Calculated properties

r2SCAN meta-GGA run on KMgBO3 (space group C2/c) finished: ρ_calc = 2.915 g cm⁻³, avg. NN distance rNN = 1.696 Å, lattice parameter a = 5.393 Å, b lattice parameter = 9.603 Å, c-axis lattice parameter = 5.787 Å, β (conventional cell) = 111.7 degrees; vs measured: KMgBO3 (P213): density 2.543 g/cm³ (powder, X-ray density, X-ray diffraction)
r2SCAN meta-GGA run on KCuS (space group Cmcm) finished: ρ_calc = 3.472 g cm⁻³, avg. NN distance rNN = 2.622 Å, lattice parameter a = 3.959 Å, b lattice parameter = 6.857 Å, c-axis lattice parameter = 9.492 Å, mean K-site bond distance (CN = 2) = 3.295 Å
HSE06 hybrid DFT run on InPO2S2 (space group P1) finished: ρ_calc = 3.034 g cm⁻³, avg. NN distance rNN = 1.788 Å, lattice parameter a = 5.445 Å, b lattice parameter = 5.617 Å, c-axis lattice parameter = 5.670 Å, mean In-site bond distance (CN = 2) = 2.077 Å
r2SCAN+D3(BJ) run on Bi3SbSe2Te4 (space group Pm) finished: ρ_calc = 7.241 g cm⁻³, avg. NN distance rNN = 3.007 Å, lattice parameter a = 7.413 Å, b lattice parameter = 4.274 Å, c-axis lattice parameter = 10.55 Å, β (conventional cell) = 103.5 degrees
r2SCAN meta-GGA run on Si6MoWCo4 (space group I4/mmm) finished: ρ_calc = 8.175 g cm⁻³, avg. NN distance rNN = 2.439 Å, lattice parameter a = 4.052 Å, c-axis lattice parameter = 16.92 Å, mean first-shell distance at the Si site = 2.610 Å
r2SCAN meta-GGA run on Zr6CuAg (space group Pm-3) finished: ρ_calc = 7.199 g cm⁻³, avg. NN distance rNN = 2.799 Å, lattice parameter a = 5.493 Å, mean Cu-site bond distance (CN = 12) = 3.062 Å
rVV10 run on Ge2SSeTe2 (space group P3m1) finished: ρ_calc = 5.381 g cm⁻³, avg. NN distance rNN = 2.746 Å, lattice parameter a = 3.606 Å, c-axis lattice parameter = 14.02 Å, mean Ge-site bond distance (CN = 6) = 2.859 Å
r2SCAN meta-GGA run on NiCu3 (space group Cmmm) finished: ρ_calc = 9.305 g cm⁻³, avg. NN distance rNN = 2.500 Å, lattice parameter a = 5.034 Å, b lattice parameter = 7.022 Å, c-axis lattice parameter = 2.517 Å, shortest Ni nearest-neighbor distance = 2.500 Å
DFT (PBEsol) run on Pb2SiGe2 (space group Cm) finished: ρ_calc = 6.857 g cm⁻³, avg. NN distance rNN = 2.534 Å, lattice parameter a = 22.58 Å, b lattice parameter = 4.217 Å, c-axis lattice parameter = 6.200 Å, β (conventional cell) = 105.4 degrees
r2SCAN meta-GGA run on RbYSeTe (space group R3m) finished: ρ_calc = 4.652 g cm⁻³, avg. NN distance rNN = 3.102 Å, lattice parameter a = 4.364 Å, c-axis lattice parameter = 24.73 Å, mean Rb-site bond distance (CN = 6) = 3.543 Å
DFT (PBEsol) run on ordered Hf0.125Ti0.125Zr0.75 (space group Cmmm) finished: ρ_calc = 7.553 g cm⁻³, avg. NN distance rNN = 2.946 Å, lattice parameter a = 6.994 Å, b lattice parameter = 9.990 Å, c-axis lattice parameter = 4.869 Å, mean first-shell distance at the Zr site = 3.130 Å
r2SCAN meta-GGA run on niobium germanium carbide MAX phase (space group P6_3/mmc) finished: ρ_calc = 7.816 g cm⁻³, avg. NN distance rNN = 2.338 Å, lattice parameter a = 3.262 Å, c-axis lattice parameter = 12.47 Å, mean Ge-site bond distance (CN = 12) = 2.989 Å; vs measured: density 7.7 g/cm³ (theoretical density from lattice parameters), a = 3.24, c = 12.82 Å
r2SCAN meta-GGA run on L12 Pt3Pb (space group Pm-3m) finished: ρ_calc = 19.19 g cm⁻³, avg. NN distance rNN = 2.894 Å, lattice parameter a = 4.093 Å, mean Pb-site bond distance (CN = 12) = 2.894 Å; vs measured: a = 4.058 Å (diffraction)
r2SCAN meta-GGA run on ordered Cd0.5Hg0.5Se (space group P3m1), m/n superlattice, m = 4, n = 4 finished: ρ_calc = 6.688 g cm⁻³, avg. NN distance rNN = 2.666 Å, lattice parameter a = 4.356 Å, c-axis lattice parameter = 28.46 Å, average bond length from Cd to its 4 closest atoms = 2.660 Å, average bond length from Hg to its 4 closest atoms = 2.675 Å
r2SCAN meta-GGA run on TiTaCu2 (space group P2/m) finished: ρ_calc = 10.06 g cm⁻³, avg. NN distance rNN = 2.689 Å, lattice parameter a = 4.602 Å, b lattice parameter = 2.784 Å, c-axis lattice parameter = 4.768 Å, β (conventional cell) = 106.0 degrees
r2SCAN meta-GGA run on TaWMo2As4 (space group Amm2) finished: ρ_calc = 10.81 g cm⁻³, avg. NN distance rNN = 2.561 Å, lattice parameter a = 3.360 Å, b lattice parameter = 6.712 Å, c-axis lattice parameter = 11.67 Å, mean As-site bond distance (CN = 6) = 2.568 Å
r2SCAN meta-GGA run on KNa2SbO4 (space group I-42m) finished: ρ_calc = 3.477 g cm⁻³, avg. NN distance rNN = 2.102 Å, lattice parameter a = 5.885 Å, c-axis lattice parameter = 7.468 Å, mean K-site bond distance (CN = 8) = 2.953 Å
r2SCAN meta-GGA run on WSi (space group Amm2) finished: ρ_calc = 11.86 g cm⁻³, avg. NN distance rNN = 2.513 Å, average bond length from Si to its 6 closest atoms = 2.513 Å
r2SCAN meta-GGA run on CsHSe3 (space group P2_1) finished: ρ_calc = 3.853 g cm⁻³, avg. NN distance rNN = 2.177 Å, lattice parameter a = 5.177 Å, b lattice parameter = 8.745 Å, c-axis lattice parameter = 7.261 Å, β (conventional cell) = 103.5 degrees
HSE06 hybrid DFT run on CsRbGeF4Br2 (space group I-4m2) finished: ρ_calc = 3.482 g cm⁻³, avg. NN distance rNN = 2.215 Å, lattice parameter a = 7.355 Å, c-axis lattice parameter = 9.290 Å, average bond length from Rb to its 4 closest atoms = 2.955 Å, average bond length from Cs to its 4 closest atoms = 3.016 Å
r2SCAN meta-GGA run on Ti3Rh (space group Fm-3m) (remark: not the ground state) finished: ρ_calc = 6.499 g cm⁻³, avg. NN distance rNN = 2.735 Å, lattice parameter a = 6.316 Å, mean Ti-site bond distance (CN = 8) = 2.735 Å
HSE06 hybrid DFT run on BaCaSbF (space group P4/nmm) finished: ρ_calc = 4.420 g cm⁻³, avg. NN distance rNN = 2.918 Å, lattice parameter a = 4.943 Å, c-axis lattice parameter = 9.784 Å, mean Sb-site bond distance (CN = 4) = 3.118 Å
r2SCAN meta-GGA run on Mg2NiPd (space group Fm-3m) finished: ρ_calc = 6.011 g cm⁻³, avg. NN distance rNN = 2.676 Å, lattice parameter a = 6.181 Å, mean Pd-site bond distance (CN = 8) = 2.676 Å
r2SCAN meta-GGA run on ScNi5 (space group Cmmm) finished: ρ_calc = 7.932 g cm⁻³, avg. NN distance rNN = 2.473 Å, lattice parameter a = 3.612 Å, b lattice parameter = 10.85 Å, c-axis lattice parameter = 3.616 Å, mean Sc-site bond distance (CN = 12) = 2.594 Å